| compound | space group | case | theory | remark | highest Γ-point phonon frequency [cm-1] | measured |
|---|---|---|---|---|---|---|
| wurtzite gallium monoarsenide | - | +0.75% [0001] uniaxial strain | GFN1-xTB (tight binding) | without LO-TO splitting | 215 | GaAs (P63mc): highest zone-centre phonon = 267 cm⁻¹ (nanostructure, Raman scattering at room temperature) |
| K2SrH2I2 | P4/mmm | at 4 GPa | PET-OMAD-S+D3(BJ) (machine-learned potential) | without LO-TO splitting | 1435 | - |
| MgI2 | - | sheet | vdW-DF-cx | without LO-TO splitting | 303 | - |
| tungsten(IV) selenide | - | ultrathin sheet, -0.5% in-plane biaxial strain | r²SCAN | without LO-TO splitting | 309 | - |
| α-manganous sulfide | - | - | PBEsol | not the ground state; without LO-TO splitting | 263 | highest zone-centre phonon = 185 cm⁻¹ (rock salt, infrared reflectance) |
| tungstia | P4/nmm, no. 129 | biaxially strained by +1.6% in the (001) plane | LDA | without LO-TO splitting | 999 | - |
| LaYTa2O8 | C2, no. 5 | - | MACE-MPA-0+D3(BJ) (machine-learned potential) | without LO-TO splitting | 783 | - |
| Pd2Au | Immm, no. 71 | shear strain of +2.25% between the [100] and [010] directions | PET-MAD-S 1.6 (machine-learned potential) | without LO-TO splitting | 172 | - |